At the DFT (PBE) level, a sheet of W3MoS7Te shows an average electron effective mass of 0.40 m₀.
Experimentally, Ni0.75Pd0.25 (alloy, Fm-3m) has a saturation moment per atom of 0.59 μB. According to DFT (PBE), L12 Ni$_3$Pd has a net spin moment of 0.61 μB per atom.
At the PBE+SOC level, WSiC2 in P3m1 (remark: doubtful: it includes the strain energy of another functional's geometry) shows a ΔE$_f$ of 0.22 eV atom⁻¹.
According to DFT-LDA, W3ReS6Se2 in P3m1 has a density of electronic states g(E) within roughly 0.4 eV on either side of the Fermi level of 0.208 states/eV per atom.